DFT results

Sn3GeS4, two-dimensional structure / PBE (remark: doubtful) / electron affinity: 3.40 eV
LiAsO3 (R-3c), under biaxial strain of +1% in the (0001) plane / PBEsol / out-of-plane strain ε⊥ for the (0001) orientation: -0.295 %
Tl5Sb4Bi (I-4m2) / PET-OMAD-S (machine-learned potential) / Voigt–Reuss–Hill shear modulus: 14.63 GPa / E_VRH: 38.73 GPa / elastic stiffness coefficient c11: 58.59 GPa / elastic stiffness coefficient c12: 20.36 GPa / elastic stiffness coefficient c13: 30.78 GPa / elastic stiffness coefficient c33: 48.51 GPa
Sc2Ti2O7 (C2/m), uniaxial strain ∥ [100]: +0.75% / r2SCAN (remark: doubtful) / directional harmonic mean hole mass ⟨1/mh*⟩⁻¹: 1.416 mₑ
NaIO2F2 (Cmcm), +1.2% biaxial strain in the (010) plane / PET-MAD-S 1.6 (machine-learned potential) / average volume per atom: 15.8 Å³/atom; vs observed: unstrained NaIO2F2 (Cmcm): volume 15.43 Å³/atom (293 K, diffraction)
Mg2HfSiO6 (R3) / PBE (remark: without LO-TO splitting) / highest Γ-point phonon frequency: 695 cm⁻¹
rock-salt ZnTe / MS2 / electronic density of states near the Fermi level (within about 0.2 eV): 0.469 states/eV per atom / average Fermi velocity: 6.898 10⁵ m/s
HfGeO4 (Pmmn) / GW (G0W0 from PBE) / calculated Eg: 2.48 eV
Ba2InSbSe5 (Cmc2_1), under biaxial strain of +3% in the (001) plane / PBE+D3 / calculated min. direct gap: 1.144 eV
Ba4Cu2O3Se3 (Cm) / PBEsol+D3(BJ) / calculated Eg: 0.34 eV
MoAg (Cmmm), under biaxial strain of -2% in the (100) plane / PBE (remark: doubtful) / cell length a: 3.589 Å / length of lattice vector b: 3.958 Å / lattice parameter c: 4.605 Å / maximum distance from Ag to its first-shell neighbors: 3.036 Å / out-of-plane strain ε⊥ for the (100) orientation: 3.568 %
PtPdNi2Si4 (Pm) / PBE / cell length a: 5.379 Å / length of lattice vector b: 3.469 Å / lattice parameter c: 5.900 Å / ρ: 8.012 g/cm³ / mean nearest-neighbor separation: 2.349 Å / β angle of the conventional unit cell: 90.42 deg
B2 CoSi, using the CoAl cell parameters / LDA / electronic density of states near the Fermi level (within about 0.2 eV): 0.987 states/eV per atom / average Fermi velocity: 2.595 10⁵ m/s / spin polarisation near the Fermi level: -43.10 % / maximum local spin moment: 0.376 μB / Voigt–Reuss–Hill shear modulus: 28.21 GPa / E_VRH: 80.29 GPa
Fe4CoMn2Ni (R3m) / LDA / net magnetization: 1.35 μB/atom
LaAgOS (P3m1), +6.75% shear strain between [1-100] and [0001] / PBE+D3(BJ) / strain-induced change in total energy: 1.978 meV/atom / τ: 0.427 GPa
NaAuBr2 (R-3m), at a pressure of 0.5 GPa / WC / average volume per atom: 24.3 Å³/atom
Ni4Si3Ge (Pm), under biaxial strain of -2.25% in the (010) plane / r2SCAN / average volume per atom: 12.0 Å³/atom
Cs2AlGaS4 (C2), +2.4% (001) biaxial strain, out-of-plane dimension fixed / r2SCAN / strain-induced change in total energy: 2.948 meV/atom / mean in-plane stress σ∥ (positive = tensile): 0.687 GPa
CO2 (P3_121) / PBEsol (remark: without LO-TO splitting) / highest Γ-point phonon frequency: 1178 cm⁻¹; vs observed: CO2 (alpha-CO2 (cubic), Pa-3): highest zone-centre phonon 2344 cm⁻¹ (film, 65 K, infrared transmission spectroscopy)
YLuO3 (P3m1), uniaxial strain ∥ [0001]: +0.8% / MACE-MPA-0 (machine-learned potential) / strain-induced change in total energy: 0.368 meV/atom / σ (uniaxial, tension positive): 1.115 GPa
CaAl2HfO6 (Imm2) / r2SCAN / calculated Eg: 4.64 eV
B2 MgSc / PBE / electronic density of states near the Fermi level (within about 0.2 eV): 1.230 states/eV per atom / average Fermi velocity: 3.077 10⁵ m/s / Voigt–Reuss–Hill shear modulus: 29.54 GPa / E_VRH: 74.06 GPa / elastic stiffness coefficient c11: 65.51 GPa / elastic stiffness coefficient c12: 42.32 GPa
α-AgF2 (Pbca), under uniaxial strain of -3% in the [100] direction, other dimensions fixed / LDA / electronic density of states near the Fermi level (within about 0.4 eV): 0.618 states/eV per atom
CaSbO3 (Pm-3m) / PBE / formation energy: -1.76 eV atom⁻¹
Heusler LiPd2Ga / PBEsol / lowest optical phonon frequency at Γ (imaginary shown as negative): 146.9 cm⁻¹
Hf2Zr3O10 (I4/mmm) / PBEsol / formation energy: -3.56 eV atom⁻¹
Bi3TeSe2 (P-3m1), under biaxial strain of +1.5% in the (0001) plane / PET-OMat-S+D3(BJ) (machine-learned potential) / strain-induced change in total energy: 1.725 meV/atom / mean in-plane stress σ∥ (positive = tensile): 0.636 GPa
Cr4CN3 (Pm-3m) / PBE (remark: not the ground state) / net magnetization: 1.00 μB/atom
GeBi2Se2Te2 (Imm2) / LDA / ρ: 7.301 g/cm³ / mean nearest-neighbor separation: 2.769 Å / cell length a: 5.877 Å / length of lattice vector b: 5.949 Å / lattice parameter c: 11.76 Å / average Bi-site bond length (first coordination sphere): 2.949 Å
ZrMoN2 (R-3m) / r2SCAN / average volume per atom: 11.1 Å³/atom
Ga2AlAs3 (P3m1) / MACE-MPA-0+D3(BJ) (machine-learned potential) / bulk modulus B0: 79 GPa
SrCaTa2O6 (Imm2) / r2SCAN+rVV10 / calculated Eg: 0.00 eV